DFT results

1. Cr2NiO4 (Fd-3m): r2SCAN ΔEf -2.04 eV/atom; vs expt.: formation enthalpy = -1375.7 kJ/mol (cubic, 298 K)
2. half-Heusler SnCoTi: RPBE ΔEf -0.28 eV/atom
3. rutile CrO2 (P42/mnm): r²SCAN0 ΔEf -2.01 eV/atom; vs expt.: formation enthalpy = -599 kJ/mol, or -2.07 eV/atom (298 K, thermochemical tables)
4. CaC2-type LuC2 (I4/mmm): HSE06 ΔEf -0.16 eV/atom; vs expt.: formation enthalpy = -117 kJ/mol (298 K)
5. Pd2ZrIn (Fm-3m): MACE-MPA-0 (a learned potential that was trained on PBE), at its own relaxed structure and not DFT's ΔEf -0.70 eV/atom
6. W2BiErO9 (Pnma): PBE+U ΔEf -2.48 eV/atom
7. kagome Sn2Fe3: PBE+D3 ΔEf -0.03 eV/atom
8. Heusler Pd2TiSn (Fm-3m): BLYP ΔEf -0.47 eV/atom
9. AlInP2 (I-42d): BEEF-vdW ΔEf -0.45 eV/atom
10. Ba2B6O13H4 (P21): r²SCANh ΔEf -2.46 eV/atom
11. NbAu2 (P6/mmm): r²SCAN0 ΔEf -0.16 eV/atom
12. full-Heusler TiRu2Si: r2SCAN ΔEf -0.96 eV/atom
13. LaNi12B6 (Cmc21): vdW-DF2 ΔEf -0.29 eV/atom
14. thortveitite-type Mn2P2O7: revPBE ΔEf -1.85 eV/atom
15. CsCl-type AuTm: optB88-vdW ΔEf -0.96 eV/atom
16. K2NiF4-type ZrBa2S4: vdW-DF2 ΔEf -2.14 eV/atom
17. Cs2HgSn3S8 (P212121): r²SCANh ΔEf -0.76 eV/atom
18. CdSiP2 (I-42d): OFR2 ΔEf -0.24 eV/atom; vs expt.: formation enthalpy = -108.8 kJ/mol
19. Au3Hf (Pmmn): vdW-DF3-opt2 ΔEf -0.52 eV/atom
20. γ-Si3N4: B3LYP ΔEf -0.87 eV/atom; vs expt.: formation enthalpy = -776 kJ/mol (powder, oxide melt drop solution calorimetry)
21. UB2 (P6/mmm): SCAN ΔEf -0.51 eV/atom; vs expt.: formation enthalpy = -161.6 kJ/mol (298 K)
22. L12 Cu3Pt: AM05 ΔEf -0.13 eV/atom; vs expt.: formation enthalpy = -43.19 kJ/mol, or -0.1119 eV/atom (powder, direct synthesis calorimetry)
23. Cs2CdGe3S8 (P212121): r²SCAN+D4 ΔEf -0.83 eV/atom
24. AlScO3 perovskite (Pnma): r2SCAN ΔEf -3.58 eV/atom
25. D0a Ni3Nb: BEEF-vdW ΔEf -0.29 eV/atom; vs expt.: formation enthalpy = -130 kJ/mol (give or take 0.049, by calorimetry)
26. kagome-staircase V2Ni3O8: r²SCAN+rVV10 ΔEf -2.01 eV/atom
27. AgZr2 (I4/mmm): r²SCAN+D4 ΔEf -0.09 eV/atom
28. orpiment (As2S3): B3LYP (remark: it relaxed far from the starting structure) ΔEf -0.16 eV/atom; vs expt.: formation enthalpy = -96.2 kJ/mol (orpiment, 298.15 K)
29. La4Ni3O10 (Cmce): revPBE ΔEf -2.19 eV/atom
30. CoLuC2 (Amm2): LDA ΔEf -0.45 eV/atom
31. rock-salt EuTe: rVV10 ΔEf -1.67 eV/atom; vs expt.: formation enthalpy = -389.9 kJ/mol (rock-salt, 298 K)
32. Ru2Gd (P63/mmc): optB86b-vdW ΔEf -0.26 eV/atom; vs expt.: formation enthalpy = -65.1 kJ/mol (powder, direct synthesis calorimetry)